formula; symmetry; system; theory; remark; volume [Å³/atom]; measured
LaRhPtSi2; P4/nmm; -; HSE03; -; 17.7; -
monoclinic iron(II) pyrophosphate; No. 12; +1% uniaxial strain along [010]; PBEsol; -; 10.9; unstrained Fe2P2O7 (P21/c): volume = 11.11 Å³/atom (298 K, diffraction)
tetragonal Fe₄Co₃Ni; No. 139; -; r2SCAN; -; 11.4; -
C6H6Br2N2O; P-1; -; r²SCAN+D3(BJ)-ATM; -; 11.9; -
C30H32N2O2; P-1; at 1 GPa; r²SCAN+D3(BJ); -; 7.9; C30H32N2O2 (P-1) at ambient pressure: volume = 9.14 Å³/atom (293 K, diffraction)
rock-salt SrO; Fm-3m; -; rigid-ion Morse (force field); -; 17.0; volume = 14.99 Å³/atom (diffraction)
orthorhombic FeTe₅; No. 65; -; r2SCAN; doubtful; 31.2; -
monoclinic C₇H₄BrNS; No. 4; at 3 GPa; r²SCAN+D3(BJ); -; 10.7; -
orthorhombic Zr₃Si; No. 59; -; PBEsol; -; 19.4; -
orthorhombic AlGaSe₃; No. 25; -; PET-OMAD-S (machine-learned potential); -; 24.5; -
orthorhombic VPt₃; No. 59; -; MEAM (force field); -; 14.5; VPt3 (Pm-3m): volume = 14.49 Å³/atom (diffraction)
trigonal rubidium lithium molybdate; No. 159; -; MACE-MPA-0+D3(BJ) (machine-learned potential); -; 18.3; -